DFT results

HSE06 predicts that chalcopyrite BeSiP2 has a calculated band gap of 1.85 eV.
HSE06 gives Al4Ge3O12 (space group P21212, orthorhombic) a calculated minimum direct band gap of 5.28 eV.
r2SCAN+rVV10 gives ordered In0.5Al0.5N (space group Pna21, orthorhombic) an average volume per atom of 12.7 A^3/atom.
r2SCAN, against HSE06's band edges predicts that the Ag interstitial (Ag_i) in calcium ferrite-type CaAl2O4 has a depth of the donor charge transition level from the CBM of 1.22 eV, an acceptor ionization energy ΔEA from the valence band edge of 5.53 eV and a distance of the deepest charge transition level from the closer band edge of 1.81 eV.
r2SCAN+rVV10 predicts that Li2PaBr6 (space group P-31m) (remark: the magnetic order is undecided) has a net magnetization of 0.11 μB/atom.
a fit to the RPA's screening (on r2SCAN's bands) gives scheelite-type rubidium perrhenate a range-separation parameter of the model dielectric function of 1.33 Å⁻¹.
When Li2Si2O5 (phase not stated) is measured, the formation enthalpy is -586.8 kcal/mol (single crystal, 298 K). r2SCAN gives lithium disilicate (space group Pbcn, orthorhombic) an E_f of -2.83 eV per atom.
r2SCAN+rVV10 gives Ba2Ag4Se5 (space group C2/m, monoclinic) a net magnetization of 0.00 μB/atom.
r2SCAN gives Mg4PI5 (space group P21/m, monoclinic) a bulk modulus B0 of 25 GPa.
Experimentally, CuAl2 (I4/mcm) has a volume of 14.96 Å³/atom (diffraction). r2SCAN predicts that copper dialuminide (space group Fddd, orthorhombic) has an average volume per atom of 14.5 A^3/atom.
HSE06+D3 gives InAl2Te3 (space group C2/m, monoclinic) an E_f of -0.38 eV per atom.
r2SCAN+rVV10 predicts that NaZn3AlSe5 (space group P212121, orthorhombic) has a shear elastic modulus of 27 GPa and a Young's modulus of 68 GPa.
r2SCAN gives CdHfO3 (space group R-3) a shear elastic modulus of 51 GPa and a Young's modulus of 138 GPa.
r2SCAN gives NdCo3Si2 (space group P6/mmm) a mass density of 7.50 g/cm^3, an energy relative to the most stable decomposition products of 71 meV atom⁻¹ and a N(EF) of 0.37 per eV per atom.
r2SCAN gives LiTlBa2Mg4Cr2O8(PO4)4 (space group R3, rhombohedral) a net magnetization of 0.00 μB/atom.
r2SCAN+rVV10 predicts that CdZn2Sn3N6 (space group P21, monoclinic) has an E_f of -0.07 eV per atom.
r2SCAN gives Bi2Re3O12 (space group P-3m1) (remark: the magnetic order is undecided) a net magnetization of 0.18 μB/atom.
When SnSe (Pnma) is measured, the cohesive energy is 619 kJ/mol (heats of formation). When SnSe (orthorhombic distorted rock salt, Pnma) is measured, the density is 6.18 g/cm³ (300 K). r2SCAN+rVV10 gives tin selenide (space group Cmcm, orthorhombic) a mass density of 6.02 g/cm^3, an energy relative to the most stable decomposition products of 37 meV atom⁻¹ and an atomization energy per atom of 3.53 eV per atom.
r2SCAN predicts that Co2MnN3 (space group I-4m2, tetragonal) has a shear elastic modulus of 59 GPa and a Young's modulus of 159 GPa.
r2SCAN predicts that a (0 0 1)-oriented tricalcium phosphate surface (space group P-1, triclinic) has a surface energy per unit area of 0.64 J/m².
When GaAsO4 (P3121) is measured, the volume is 13.63 Å³/atom (293 K, diffraction). r2SCAN gives α-quartz-type gallium arsenate (space group P3121, trigonal) an average volume per atom of 13.8 A^3/atom.
r2SCAN+rVV10 predicts that a (0 0 1)-oriented W3TeSe5 surface (space group Cm, monoclinic) has a surface energy per unit area of 0.19 J/m².
RPBE gives a (1 0 2)-oriented molybdenum digermanide surface (space group Pnma, orthorhombic) a DFT-RPBE adsorption energy E_ads of H of -0.07 eV, a ΔE_ads(OH) at the RPBE level of -0.18 eV and a DFT-RPBE adsorption energy of atomic hydrogen minus that of OH of 0.11 eV.
r2SCAN+U, scaled to measurement gives olivine-type CaYGaO4 (space group Pnma, orthorhombic) (ion: Mn2+, site: Y) an Eem(Mn²⁺) from r²SCAN+U of 2.15 eV.
RPBE gives the (001) surface of Ti2Ta2Nb3B4C4 (space group Immm) a DFT-RPBE adsorption energy E_ads of H of -0.79 eV.
r2SCAN predicts that a (10-12)-oriented Sc2InN surface (space group P63/mmc, hexagonal) has a surface energy per unit area of 1.42 J/m².
PBEsol predicts that a (1 1 2)-oriented PdAl3 surface (space group Cmcm, orthorhombic) has a work function Φ of 4.33 eV.
r2SCAN gives Rb2Ba2Ca3H12 (space group R-3, rhombohedral) a bulk modulus B0 of 27 GPa.
r2SCAN+rVV10 gives Hf4Nb4TlGe8Sb4Te4 (space group Cmmm, orthorhombic) a weighted surface energy γ̄ (Wulff shape) of 0.59 J/m², a fraction of the Wulff shape covered by the predominant {hkl} family of 67 %, an equilibrium crystal shape (ECS) flatness of 4.35, an elongation ratio of the Wulff shape of 1.01, a sphericity of the equilibrium crystal shape of 0.66 and a formation energy at a particle size of 5 nm of -0.407 eV per atom.
r2SCAN predicts that LiYC3Te2 (space group P21/m, monoclinic) has an average volume per atom of 21.0 A^3/atom.
r2SCAN predicts that Ba2Mo2O4(OH)F7 (space group P1, triclinic) has a mass density of 4.80 g/cm^3, an energy relative to the most stable decomposition products of 8 meV atom⁻¹ and an atomization energy per atom of 5.15 eV per atom.
r2SCAN gives TaW4Sb (space group I4/mmm, tetragonal) a mass density of 14.86 g/cm^3, an energy relative to the most stable decomposition products of 113 meV atom⁻¹, an atomization energy per atom of 7.03 eV per atom and a N(EF) of 0.36 per eV per atom.